Calculated properties

Si4C3Ge (space group #25), pressure: 3 GPa / DFT-PBEsol / wavenumber of the lowest-lying optical phonon at the Brillouin zone centre (negative if imaginary): 136.7 cm^-1
CaAg2Se2 (space group #164) / DFT-PBEsol (remark: without LO-TO splitting) / highest phonon wavenumber at q = 0 (without LO–TO splitting): 189 cm^-1
SrZnO2 (space group #152) / SCAN+rVV10 / average electron effective mass: 0.37 m₀
ordered GaSe1.75S0.25 (space group #1) / MS0 (remark: doubtful: it includes the strain energy of another functional's geometry) / enthalpy of mixing ΔH_mix from the P1 end members GaSe2 and GaS2: -4.435 meV/atom
Zn3Al (space group #139) / DFT-PBEsol / wavenumber of the lowest-lying optical phonon at the Brillouin zone centre (negative if imaginary): 113.0 cm^-1 / 300 K lattice-scattering resistivity in the basal plane: 4.101 micro-ohm cm / phonon-limited electrical resistivity ρc at 300 K: 4.401 micro-ohm cm / electron-phonon interaction constant lambda: 0.491 / electron mean free path at 300 K: 14.33 nm
ZrCuGe2 (space group #129) / hybrid DFT (HSE06) / computed bandgap energy: 0.00 eV
Ag2Bi2O2SSe (space group #99) / HISS / computed Eg (direct): 1.924 eV
ordered Hg0.25Zn0.5Cd0.25S0.25Se0.75 (space group #8) / hybrid DFT (HSE06) / shortest Zn–X distance (X in the first shell): 2.407 angstrom / maximum first-shell bond length around zinc: 2.489 angstrom
Mo2RuNi (space group #25) / hybrid DFT (HSE06) / ΔHf: 0.12 eV/atom
Cu2HgSiSe2S2 (space group #42) / PET-MAD-S 1.6 (machine-learned potential) / speed of sound (shear waves, polycrystal): 2.129 km/s / Debye temperature from elastic constants: 258.0 K
MoPdNi2Ge2 (space group P4mm), -1.5% uniaxial strain along [001] / DFT-PBEsol / N(E) within ~0.2 eV of EF: 0.828 states/eV per atom / energy difference ΔE with respect to the unstrained lattice: 1.709 meV/atom / stress along the uniaxial loading direction (positive for tension): -2.737 GPa
Nb2MoPd (space group P4/mmm) / hybrid DFT (HSE06) / N(E) within ~0.2 eV of EF: 0.707 states/eV per atom / mean Fermi speed: 4.858 10⁵ m/s / isotropic shear modulus μ (Hill approximation): 59.97 GPa / E_VRH: 164.4 GPa / elastic stiffness c11: 331.5 GPa / elastic stiffness c12: 169.9 GPa
TiSi2C3 (space group Pmm2) / DFT (LDA) (remark: doubtful: it includes the strain energy of another functional's geometry) / ΔHf: -0.09 eV/atom
anti-rutile Ti2N, +0.75% [110] uniaxial strain / GFN1-xTB (tight binding) / mean atomic volume: 12.3 Å³ per atom [lab value: unstrained Ti2N (P42/mnm): volume = 12.37 Å³/atom (diffraction)]
nine-layer rhombohedral BaRuO3, +0.8% [0001] uniaxial strain / HSE12s+SOC / mean atomic volume: 13.7 Å³ per atom [lab value: unstrained BaRuO3 (R-3m): volume = 13.78 Å³/atom (diffraction)]
BiSb3STe5 (space group #6), +2.4% [001] uniaxial strain / SevenNet-0+D3(BJ) (machine-learned potential) / mean atomic volume: 30.9 Å³ per atom